We ran PBEsol on cesium ytterbium chloride (Cs2YbCl4) in I4/mmm and found that its lowest ω_opt(Γ) (< 0 if imaginary) is 38.94 cm-1.
We ran PBEsol on strontium manganese germanide (SrMnGe) in P4/nmm (-2% [001] uniaxial strain) and found that its cell volume per atom is 23 Å3/atom. Measurements on unstrained SrMnGe (P4/nmm) find a volume of 24.24 Å³/atom (diffraction).
We ran r²SCAN0+SOC on In3Al2Sb2As3 in R3m (+2% uniaxial strain along [1-100], other dimensions held) and found that its theoretical E_gap is 0.8 eV.
We ran PBEsol on Hf2TiRu3Fe3Ge3 in Imm2 and found that its formation enthalpy is -0.5 eV atom⁻¹.